Computed values

hybrid DFT (HSE06) gives a neutral Te vacancy (site 5 of 6) in a sheet of Bi5SbSe3Te6 (30-atom cell) a calculated widest gap near the Fermi level of 0.428 eV and a calculated gap between filled and empty levels of 0.428 eV. HSE06+D3(BJ) gives a neutral O vacancy in NbOBrI2 (C2) (30-atom cell) a calculated widest gap near the Fermi level of 0.793 eV, a calculated gap between filled and empty levels of 0.583 eV and a net spin moment of the cell of 2 μB. DFT (PBEsol) gives P on the O site (P(O)) (site 2 of 3) in NaLi2AsO4 (Pmn21, No. 31) (1 in 16) a calculated widest gap near the Fermi level of 1.727 eV and a calculated gap between filled and empty levels of 0.348 eV. hybrid DFT (HSE06) predicts that Te substituting for S (site 1 of 3) in Y3CuSiS7 (P63) (1 in 28) has a calculated widest gap near the Fermi level of 2.764 eV and a calculated gap between filled and empty levels of 2.764 eV. DFT (r2SCAN) gives O substituting for N (next to 2 Fe) in Ac2FeN3 (Immm) (1 in 18) a calculated widest gap near the Fermi level of 0.493 eV and a calculated gap between filled and empty levels of 0.000 eV. DFT (r2SCAN) gives In2Al3As4Sb (I-4m2, No. 119) a calculated widest gap near the Fermi level of 1.117 eV and a calculated gap between filled and empty levels of 1.117 eV. hybrid DFT (HSE06) predicts that O on the N site (O(N)) (6-fold site) in ZnHfN2 (P3m1, No. 156) (1 in 18) has a calculated widest gap near the Fermi level of 2.970 eV and a calculated gap between filled and empty levels of 0.000 eV. DSH predicts that P on the Te site (P(Te)) in Rb4HfTe4 (I-42m, No. 121) (1 in 16) (remark: doubtful) has a calculated widest gap near the Fermi level of 2.198 eV. hybrid DFT (HSE06) predicts that a neutral Al-on-Ga antisite in GaAl7P8 (P3m1) (64-atom cell) has a calculated widest gap near the Fermi level of 2.491 eV and a calculated gap between filled and empty levels of 2.491 eV. hybrid DFT (HSE06) predicts that Sn on the Si site (Sn(Si)) in Rb2SiS3 (C2/m, No. 12) (1 in 6) has a calculated widest gap near the Fermi level of 3.611 eV and a calculated gap between filled and empty levels of 3.611 eV. DD-r2SCANH predicts that Cl on the O site (Cl(O)) in BaMnCO3F2 (P63/m, No. 176) (1 in 18) has a calculated widest gap near the Fermi level of 5.681 eV, a calculated gap between filled and empty levels of 5.681 eV, a net spin moment of the cell of 29 μB and a largest spin moment on one atom of 4.437 μB. DFT (PBEsol) predicts that the neutral O self-interstitial (O(i)) in Zn2CrAl3O8 (R-3m, No. 166) (28-atom cell) has a calculated widest gap near the Fermi level of 1.893 eV and a calculated gap between filled and empty levels of 1.893 eV. DFT (PBEsol) predicts that Pb substituting for Cu in AgCuCdSiTe4 (I-4) (12.5% Pb) has a calculated widest gap near the Fermi level of 0.213 eV and a calculated gap between filled and empty levels of 0.000 eV. DFT (r2SCAN) gives KNaPtTe2 (Cmc21, No. 36) a calculated widest gap near the Fermi level of 1.174 eV and a calculated gap between filled and empty levels of 1.174 eV. hybrid DFT (HSE06) predicts that a neutral P-on-As antisite (site 4 of 6) in Ga7PAs6 (R3m) (42-atom cell) has a calculated widest gap near the Fermi level of 1.547 eV and a calculated gap between filled and empty levels of 1.547 eV. DFT (r2SCAN) gives In2Ga2Al3Sb7 (P1, No. 1) a calculated widest gap near the Fermi level of 0.828 eV and a calculated gap between filled and empty levels of 0.828 eV. rMS-RPBEl gives Fe on the Co site (Fe(Co)) in Co4B6O13 (I-43m, No. 217) (1 in 8) (remark: not the ground state) a calculated widest gap near the Fermi level of 1.308 eV and a calculated gap between filled and empty levels of 0.000 eV. HSE06+D3(BJ) gives Pt substituting for Si in SiS2 (P21/c) (1 in 12) (remark: doubtful) a calculated widest gap near the Fermi level of 1.689 eV. DFT (r2SCAN) gives Ga substituting for Sn in Ca2SnGeTe4 (P2/m) (1 in 4) (remark: doubtful: a missing or small moment may come from starting with too little spin, or none) a calculated widest gap near the Fermi level of 1.215 eV and a calculated gap between filled and empty levels of 0.000 eV. r2SCAN+D4+SOC gives a neutral As antisite on the P site (As(P)) in Ba3Sr3As4P2 (P-62m, No. 189) (36-atom cell) a calculated widest gap near the Fermi level of 0.538 eV and a calculated gap between filled and empty levels of 0.538 eV. DFT (PBEsol) gives a neutral P antisite on the Al site (P(Al)) (4-fold site) in Al2NP (Pmn21, No. 31) (32-atom cell) a calculated widest gap near the Fermi level of 0.578 eV and a calculated gap between filled and empty levels of 0.578 eV. hybrid DFT (HSE06) predicts that BiSb3S6 (P21/m, No. 11) has a calculated widest gap near the Fermi level of 1.532 eV and a calculated gap between filled and empty levels of 1.532 eV. hybrid DFT (HSE06) gives Cs on the Rb site (Cs(Rb)) in cubic perovskite RbUO3 (1 in 7) (remark: doubtful) a calculated widest gap near the Fermi level of 3.398 eV. hybrid DFT (HSE06) gives γ-Sr2GeSe4 a calculated widest gap near the Fermi level of 2.789 eV and a calculated gap between filled and empty levels of 2.789 eV. When Sr2GeSe4 (Ama2) is measured, the band gap is 2.0 eV (optical).